First-principles data

## ordered W0.5Mo0.5Al5 in P312, under 8 GPa
MS2 results
electronic DOS in a window of about ±0.4 eV centered on the Fermi energy: 0.165 states/eV per atom

## Mg3ZnO4 in R-3m
DFT (LDA) results
calculated minimum direct energy gap: 3.243 eV

## PtCu3 in C2/m, ε_biax = -1.5% in the (100) plane
DFT-PBEsol results
electronic DOS in a window of about ±0.2 eV centered on the Fermi energy: 0.379 states/eV per atom
mean Fermi speed: 6.471 10⁵ m/s
energy relative to the unstrained structure: 6.806 meV per atom
direction-averaged in-plane stress σip (positive for tension): -5.762 GPa

## nickeline (nickel monoarsenide)
DFT-r2SCAN results
frequency of the lowest Γ-point optical mode (negative values denote imaginary frequencies): 116.8 cm-1

## ordered Na0.5Li0.5Mn2S4 in F-43m, under 5 GPa
DFT-PBEsol results
calculated band gap: 0.00 eV

## Mg2AlTaO6 in Fm-3m
DFT-PBE results
formation energy per atom: -2.45 eV atom⁻¹

## PtTe2 (platinum ditelluride), freestanding sheet
DFT-HSE06 results
ionization energy: 5.13 eV

## CdSnAs2 (cadmium tin diarsenide) in R-3m
PET-OMat-S (machine-learned potential) results
isotropic shear modulus μ (Hill approximation): 20.29 GPa
Young's modulus E in the Hill approximation: 54.91 GPa
E − E(I-42d): 139.6 meV per atom
Poisson's ratio (Voigt–Reuss–Hill average): 0.353
aggregate compressional wave velocity VP: 3.639 km/s
transverse wave speed cT in a polycrystalline solid: 1.735 km/s
measured: CdSnAs2 (I-42d): Young's modulus 75 GPa, transverse speed of sound 2.06 km/s

## rocksalt silver monochloride in Fm-3m, -1.5% strain applied along the [110] axis
PBEsol+D3 results
calculated minimum direct energy gap: 3.123 eV
measured: unstrained AgCl (Fm-3m): smallest direct gap 5.15 eV (single crystal, direct transition at zone centre)

## ordered In0.5Sc0.5N in P3m1
DFT-PBEsol results
remark: without LO-TO splitting
highest optical phonon frequency at Γ: 619 cm-1

## ordered Ga0.75Al0.25Sb in Amm2, -2% strain applied along the [010] axis
DFT (LDA) results
distance from Ga to its farthest first-shell neighbor: 2.631 Å
mean ε_trans: 0.495 %

## FeCo2B in Pnma
DFT-PBE results
calculated band gap: 0.00 eV

## Co3NiCu4 in C2, ε_biax = +1% in the (100) plane
DFT-PBEsol results
mean atomic volume: 11.0 Å³ per atom

## wurtzite cadmium monosulfide, under 1 GPa
HSE06@PBE results
calculated minimum direct energy gap: 2.043 eV
measured: CdS (wurtzite, P63mc) at ambient pressure: band gap 2.42 eV (at Γ)

## ordered Ge0.5Si0.5O2 in Cmmm, ε_biax = -0.8% in the (001) plane
HSE06@PBE results
calculated minimum direct energy gap: 4.737 eV

## Sc5AlN6 in P2/m
SevenNet-l3i5+D3(BJ) (machine-learned potential) results
incompressibility: 216 GPa

## t-hafnium(IV) oxide, ε_biax = +2% in the (001) plane
DFT-PBE results
mean high-frequency relative permittivity: 5.056
orientationally averaged refractive index in the long-wavelength limit: 2.248
birefringence n∥ − n⊥ relative to the optic axis: -0.164
measured: unstrained HfO2 (phase not stated): electronic permittivity 4 (refractive index squared), refractive index 2.122 (at 589 nm)

## ordered ZnS0.5Se0.5 in Ima2
AM05 results
configurational energy (P-4m2 ordering taken as zero): 1.431 meV per atom

## FePdPt2 in I4/mmm
DFT (LDA) results
magnetic moment: 0.93 μB/atom

## PtHgSi in F-43m
SevenNet-l3i5 (machine-learned potential) results
remark: without LO-TO splitting
highest optical phonon frequency at Γ: 130 cm-1

## Re3Mn3In2C2 in Pmmm
PET-OMat-S (machine-learned potential) results
remark: not the ground state; without LO-TO splitting
highest optical phonon frequency at Γ: 794 cm-1

## ordered BaZr0.5Ti0.5O3 in Pmm2, +1.6% strain applied along the [100] axis
DFT-PBE results
calculated band gap: 2.32 eV
measured: unstrained BaZr0.5Ti0.5O3 (alloy, Pm-3m): band gap 3.3 eV (diffuse reflectance)

## BiSbS3 in C2/m
PBE+D3(BJ) results
formation energy per atom: -0.39 eV atom⁻¹

## rutile NiF2 in P42/mnm
PBE+U results
maximum spin magnetic moment on a single atom: 1.867 μ_B
measured: ordered moment 2 μB (tetragonal, for Ni, 23 K)